Simulation summary

- YSb3Te6 (P21/m): AMSET (on r2SCAN's bands) mobility of electrons in the cell 48.4 cm²/(V s), mobility of holes in the cell 30.3 cm²/(V s)
- CsSnSeS2 (P-1): r2SCAN+rVV10 volume 31.1 Å³/atom
- gamma-MgAgSb: the RPA on the volume (on r2SCAN's orbitals) volume by the RPA 22.61 Å³ per atom; vs observed: MgAgSb (I-4c2): volume = 22.27 Å³/atom (diffraction)
- La2Zn2Cl (R-3m, rhombohedral): DFT-r2SCAN formation energy -1.03 eV/atom
- Cd2Sn2As3P (C2): r2SCAN+rVV10 density 5.47 g/cm³, energy above competing phases 2 meV/atom, cohesive energy 2.96 eV/atom
- Pt5SnP (P4/mmm, tetragonal): DFT-r2SCAN density 16.80 g/cm³, cohesive energy 5.42 eV/atom, states at Fermi level 0.331 per eV per atom
- CaTi2O4 (Cmcm, orthorhombic): PBEsol+DMFT at 600 K, paramagnetic mass enhancement by DMFT 1.51, electronic heat capacity coefficient γ by DMFT, per formula unit 10.9 mJ/(mol K²), instantaneous local moment by DMFT 1.333 μB, lasting local moment by DMFT 0.23 μB, paramagnet's gap by DMFT 0.0 eV
- cubic CsCaBr3: r2SCAN+rVV10 density 3.79 g/cm³, energy above competing phases -14 meV/atom, cohesive energy 3.74 eV/atom; vs observed: CsCaBr3 (Pm-3m): density = 3.72 g/cm³ (Eu2+-doped)
- Li5Ti3S8 (R-3m, rhombohedral): DFT-r2SCAN density 2.79 g/cm³, energy above competing phases 13 meV/atom, cohesive energy 4.41 eV/atom, states at Fermi level 0.18 per eV per atom
- FeNiSi (Pnma), (100) surface: DFT-r2SCAN work function 4.16 eV
- magnetoplumbite-type CaAl12O19: DFT-r2SCAN calculated band gap 5.42 eV
- MgGaF5 (C2221, orthorhombic), gap: G0W0, wavelength: 157, thickness: 500: r2SCAN with independent particles and G0W0's gap, at 157 nm refractive index at 157 nm, if that lies below the direct gap 1.45, birefringence at 157 nm, if that lies below the direct gap 0.008
- HgBiAs (P3m1), (01-12) surface: r2SCAN+rVV10 (remark: perhaps lowered by a distortion) surface energy 0.47 J/m2
- CaPbTi2O6 (Amm2, orthorhombic): DFT-r2SCAN volume 12.7 Å³/atom
- MgRh2Ge (Fm-3m, cubic): the RPA on formation and cohesion (on r2SCAN's orbitals) cohesive energy by the RPA 4.76 eV per atom, formation energy by the RPA -0.62 eV per atom
- LaIr2O6 (P-31m, trigonal): r2SCAN linear response (remark: above the gap, and may be far too high) magnon bandwidth by linear response 630 meV
- Ta7Fe6 (R-3m), (01-15) surface: DFT-r2SCAN surface energy 2.99 J/m2
- Zr5ZnPb3(11-20) surface (P63/mcm, hexagonal): DFT-r2SCAN surface energy 1.49 J/m2
- Sc3AlO6 (R-3), (11-20) surface: DFT-PBEsol surface energy 1.55 J/m2
- Y2MnFeO6 (P21/c, monoclinic): DFT-HSE06 calculated band gap 2.21 eV
- Fe4Co (I4/mmm): DFT-r2SCAN volume 11.5 Å³/atom
- K3Ag3Sb2 (R-3m, rhombohedral): r2SCAN+rVV10 net magnetic moment 0.00 μB/atom
- MgTi4Co5 (R-3m): DFT-r2SCAN formation energy -0.32 eV/atom
- Fe6CoAl (P4/mmm, tetragonal): DFT-r2SCAN bulk modulus 174 GPa